{"formula": "Zr4Ta2C5", "sg": "C2/m", "xc": "BEEF-vdW", "volume [Å³ per atom]": 13.5}
{"formula": "PdNi3B2", "sg": "Fmm2", "xc": "PET-OMat-S (machine-learned potential)", "volume [Å³ per atom]": 9.6}
{"formula": "Ag3Cu2", "sg": "P-3m1", "xc": "EAM (force field)", "volume [Å³ per atom]": 16.8}
{"formula": "Zr3SnO8", "sg": "I-42m", "xc": "HSE", "volume [Å³ per atom]": 11.3}
{"formula": "ordered Sr0.5Ca0.5Pt3Ga2", "sg": "P6/mmm", "xc": "MS-PBEl", "volume [Å³ per atom]": 17.9}
{"formula": "TiSn4S5Se5", "sg": "Cm", "xc": "r2SCAN+rVV10", "volume [Å³ per atom]": 24.2}
{"formula": "Si2SO3", "sg": "C2", "xc": "GGA-PBEsol", "volume [Å³ per atom]": 16.7}
{"formula": "DyTaO4", "sg": "P2/c", "xc": "MACE-MPA-0+D3(BJ) (machine-learned potential)", "remark": "not the ground state", "volume [Å³ per atom]": 12.3, "observed": "volume 12.36 Å³/atom (diffraction)"}
{"formula": "Ca2CdPSb", "sg": "Cmc21", "xc": "GGA-PBEsol", "volume [Å³ per atom]": 26.0}
{"formula": "YAgTeS", "sg": "Cmm2", "xc": "GGA-PBEsol", "volume [Å³ per atom]": 24.1}
{"formula": "Cd3Y3Au2Ag", "sg": "P-62m", "xc": "GGA-PBEsol", "volume [Å³ per atom]": 21.9}
{"formula": "Ti2Co3Si", "sg": "P63/mmc", "xc": "r²SCAN", "volume [Å³ per atom]": 12.1}